Computed values

Within LDA, PdPt4Ni3 (P4mm) is found to have a magnetic moment of 0.32 μB per atom. Within PW91, Sr2HfSnO6 (Fm-3m) is found to have a calculated band gap of 3.80 eV. PbZrO2Se (P4/mmm) (at 5 GPa) was studied in MACE-MPA-0 (machine-learned potential), where its volume equals 18.8 Å³ per atom. Within PBEsol, Bi2RuAlO6 (Fm-3m) (at 6 GPa) (remark: doubtful) is found to have a largest spin moment on one atom of 0.380 μB. Within PBE, Cs2CaZnBr6 (Fm-3m) (remark: doubtful) is found to have a hole mass (harmonic mean over directions) of 1.246 m_e. InY3Al2N6 (P3m1) was studied in PET-OMAD-S (machine-learned potential) (remark: without LO-TO splitting), where its highest zone-center phonon equals 742 cm⁻¹. Within PBE, ordered Mg0.5Zn0.5SiN2 (P21) (-4.5% uniaxial strain along [001], other dimensions held) is found to have an electron effective mass of 0.36 electron masses. Within r2SCAN, Sr2PdAu3Ge4 (C222) is found to have a volume of 21.0 Å³ per atom. MoGeNi (I4mm) was studied in MACE-MPA-0 (machine-learned potential), where its shear modulus (Hill average) equals 30.89 GPa, its Young's modulus (Hill average) equals 87.55 GPa, its elastic constant C11 equals 195.3 GPa, its elastic constant C12 equals 154.5 GPa, its elastic constant C13 equals 169.1 GPa and its elastic constant C33 equals 226.4 GPa. AgNiGe2O6 (C2/c) was studied in r2SCAN, where its largest spin moment on one atom equals 1.700 μB. HgZn2Sn (F-43m) (at 1 GPa) was studied in PBE, where its density of states within about 0.2 eV of the Fermi level equals 0.369 states/eV per atom and its mean Fermi velocity equals 11.54 10⁵ m/s. Within LDA, Bi3Sb (Pm) is found to have a lowest optical phonon at the zone centre (negative if imaginary) of 24.46 cm⁻¹. TiAl3O6 (R3) was studied in PBE, where its volume equals 9.3 Å³ per atom. Within PBE, ordered CsNiCl1.5I1.5 (Cm) (+1% uniaxial strain along [001]) is found to have a longest distance from I to its first shell of neighbours of 2.774 Å and a mean transverse strain of -0.256 %. TiGeSiO6 (P2) (-1% uniaxial strain along [010]) was studied in r2SCAN, where its energy relative to the unstrained cell equals 0.366 meV/atom and its uniaxial stress, positive in tension equals -0.623 GPa. Within SevenNet-l3i5 (machine-learned potential), Mg2ZnO3 (P-6m2) is found to have an energy relative to the P-3m1 order of 0.577 meV/atom. Within PW91, ordered Ge0.25Si0.75 (P3m1) (+2% biaxial strain in the (10-10) plane, other dimensions held) is found to have a calculated band gap of 0.25 eV. Within r2SCAN, BeLu2P2S (P-6m2) is found to have a lattice constant a of 4.027 Å, a lattice constant c of 10.08 Å, a density of 5.312 g/cm³ and a mean distance to the nearest neighbour of 2.358 Å. Sr3NbRu2O9 (Cmmm) (+2% biaxial strain in the (001) plane, other dimensions held) was studied in PBE, where its mean distance to the nearest neighbour equals 2.161 Å, its shortest distance from O to its first shell of neighbours equals 2.000 Å and its longest distance from O to its first shell of neighbours equals 2.058 Å. ordered NiSi0.25Ge0.75 (Pmn21) (-3% uniaxial strain along [001]) was studied in SCAN, where its density of states within about 0.4 eV of the Fermi level equals 0.270 states/eV per atom. InGaO3 (R-3) was studied in PBEsol, where its volume equals 11.2 Å³ per atom. Experimentally, InGaO3 (P63/mmc) has a volume of 11.42 Å³/atom (diffraction). Within MACE-MPA-0 (machine-learned potential), Sc2In2GaN5 (R3m) is found to have a volume of 11.8 Å³ per atom. YRu2Si2 (I4/mmm) was studied in MACE-MPA-0 (machine-learned potential), where its formation energy equals -0.92 eV per atom. Ba2In2O5 (Ima2) was studied in PBEsol, where its lattice constant a equals 16.59 Å, its lattice constant b equals 6.141 Å, its lattice constant c equals 5.960 Å, its density equals 6.393 g/cm³, its mean distance to the nearest neighbour equals 2.211 Å and its shortest distance from In to another atom equals 2.044 Å. In experiments on it, a = 16.754, b = 6.105, c = 5.973 Å (diffraction, on the paper's own axes). Within PET-MAD-S 1.6 (machine-learned potential), Ga5InP6 (P3m1) is found to have a formation energy of -0.48 eV per atom. aluminum orthotantalate (AlTaO4) (I41md) was studied in PBEsol, where its calculated band gap equals 2.61 eV. Within AM05, half-Heusler NiTiSb (on the lattice of NiMnSb) is found to have a density of states within about 0.2 eV of the Fermi level of 1.172 states/eV per atom, a mean Fermi velocity of 2.386 10⁵ m/s and a largest spin moment on one atom of 0.000 μB. VIr2NbO8 (Pm) was studied in PBEsol, where its formation energy equals -1.72 eV per atom. TiWCu2S4 (P3m1) (at 1 GPa) was studied in PBEsol, where its density of states within about 0.2 eV of the Fermi level equals 0.526 states/eV per atom. Within r2SCAN, Ca2LaRuO6 (R-3) (remark: not the ground state) is found to have a calculated band gap of 1.16 eV. SrPtAs (P63/mmc) was studied in r2SCAN, where its volume equals 23.7 Å³ per atom. Zr4Cu4HgGe (Cmmm) was studied in SevenNet-0 (machine-learned potential), where its formation energy equals -0.31 eV per atom.